Task: estimate the r²SCAN result for TiVB2C (R3m).
Answer: theoretical energy gap 0.00 eV

Task: estimate the r²SCAN result for Nb5NiGe3 (#193).
Answer: theoretical energy gap 0.00 eV

Q: What does r²SCAN give for Al23GeB8N32 (P1)?
A: The theoretical energy gap is 1.98 eV.

Task: estimate the DD-RSH-CAM with spin-orbit coupling result for TlF3 (#62).
Answer: theoretical energy gap 5.46 eV

Task: estimate the HSE result for YBi14MoAs8S12 (#8).
Answer: theoretical energy gap 0.84 eV

Task: estimate the HSE result for Gd2SiO5 (P21/c).
Answer: theoretical energy gap 6.52 eV
Experiment gives it a band gap of 5.95 eV.

Q: What does r²SCAN give for Ti24CuC9N12 (P-3m1) (no spin)?
A: The theoretical energy gap is 0.00 eV.

Q: What does r2SCAN+rVV10 give for PbO (Aem2)?
A: The theoretical energy gap is 2.17 eV.
Measurements on PbO (tetragonal, P4/nmm) find a band gap of 1.9 eV (indirect).

Task: estimate the r2SCAN+rVV10 result for Cs2Cu2TiGeS6 (#5).
Answer: theoretical energy gap 1.36 eV

Task: estimate the r²SCAN result for CeMgZr3N6 (R3m).
Answer: theoretical energy gap 1.17 eV

Task: estimate the HSE result for ScZr4Ir2Cu3Sn5 (#5).
Answer: theoretical energy gap 0.31 eV

Q: What does r2SCANh give for BiRhHf15Ti7O48 (#35)?
A: The theoretical energy gap is 2.07 eV.